formula	space group	system	theory	remark	volume per atom [A^3/atom]	measured
Pb6OTe5	C2/m	-1.2% biaxial strain in the (001) plane	DFT-PBE	-	32.5	-
W$_{3}$MoSe$_{8}$	Pmm2	-	rev-vdW-DF2	-	20.6	-
NiTaN$_{2}$	P$\bar{6}$m2	-	PET-OMat-S (machine-learned potential)	-	10.3	-
Ge3Si3N8	R3	-	PET-OMAD-S (machine-learned potential)	-	10.4	-
Co2PtNi	P4/mmm	-	DFT-PBEsol	-	11.7	-
PBr3	P63	-	DFT (LDA)	-	26.3	-
hafnium titanate (HfTiO$_{4}$)	P$\bar{4}$m2	-	revTPSS	-	10.4	-
WSiC$_{2}$	P3m1	(0001) plane strained biaxially by +2.25%	DFT-r2SCAN	-	12.0	-
NiSi	Pmmn	-	PET-OMat-S (machine-learned potential)	-	11.6	NiSi (Pnma): volume 12.15 Å³/atom (diffraction)
PbMg$_{2}$Se$_{3}$	P$\bar{3}$m1	-	RPBE	-	24.6	-
MnFePt$_{6}$	P4/mmm	+0.5% uniaxial strain parallel to [110]	PET-OMat-S (machine-learned potential)	-	15.0	-
technetium mononitride (TcN)	Pm$\bar{3}$m	pressure: 1.5 GPa	DFT-PBE	-	10.9	-
NiReS$_{4}$	P2/m	-	PET-OMat-S (machine-learned potential)	doubtful: it relaxed to a cell whose proportions differ from the given one's by over 8%	15.8	-
Pd$_{6}$GeSi$_{2}$	P$\bar{6}$	pressure: 3 GPa	SevenNet-0 (machine-learned potential)	-	14.6	-
La$_{3}$LuO$_{4}$Cl$_{4}$	I4mm	-	MACE-MPA-0 (machine-learned potential)	-	19.1	-
PdCoGeSi	Pm	-	PET-OMat-S (machine-learned potential)	-	14.0	-
hexagonal-diamond germanium	-	-	PET-MAD-S 1.6 (machine-learned potential)	-	23.0	Ge (Fd-3m): volume 22.64 Å³/atom (298 K, diffraction)
Hf4CN3	C2/m	C2/m order with 38% unlike pairs	DFT-r2SCAN	-	11.7	-
Cu$_{2}$AuIn	F$\bar{4}$3m	pressure: 8 GPa	DFT-PBEsol	-	14.5	-
Ga3AlN4	Cm	+2.4% uniaxial strain along [001]	GFN1-xTB (tight binding)	-	13.0	-
In$_{3}$Ga$_{3}$N$_{4}$Sb$_{2}$	Cm	-	DFT-PBEsol	-	17.7	-
n = 2 Ruddlesden–Popper Sr$_{3}$Ti$_{2}$O$_{7}$	-	(001) plane strained biaxially by -1%	rigid-ion Morse (force field)	-	13.0	unstrained Sr3Ti2O7 (I4/mmm): volume 12.92 Å³/atom (diffraction)
KBiHf$_{2}$O$_{6}$	Amm2	(001) plane strained biaxially by +3%	DFT-PBE	-	14.9	-
rhombohedral Zn6AlBi	R-3m	-	DFT-PBE	-	18.6	-
YSc$_{2}$N$_{3}$	P$\bar{3}$m1	(10$\bar{1}$0) plane strained biaxially by +1%	DFT-PBEsol	-	12.4	-
CSi$_{2}$N$_{4}$	P2$_{1}$/m	-	MACE-MPA-0 (machine-learned potential)	-	9.2	-
RbLuSn2O6	Amm2	at 1.5 GPa	PET-OMAD-S (machine-learned potential)	-	13.4	-
AlB$_{5}$Sb$_{6}$	P$\bar{6}$m2	-	PBE+D3(BJ)	-	21.3	-
PbCd$_{4}$S$_{4}$Se	I$\bar{4}$m2	(100) plane strained biaxially by -3%	DFT (LDA)	-	25.8	-
L10 NiFe	P4/mmm	+1% biaxial strain in the (110) plane	DFT (LDA)	-	10.4	unstrained NiFe (P4/mmm): volume 11.49 Å³/atom (diffraction)
CsRbAgBiCl$_{6}$	F$\bar{4}$3m	-	TPSS	-	32.3	-
W$_{4}$Ag$_{3}$	Fmm2	-3% uniaxial strain parallel to [001]	SevenNet-l3i5 (machine-learned potential)	-	16.7	-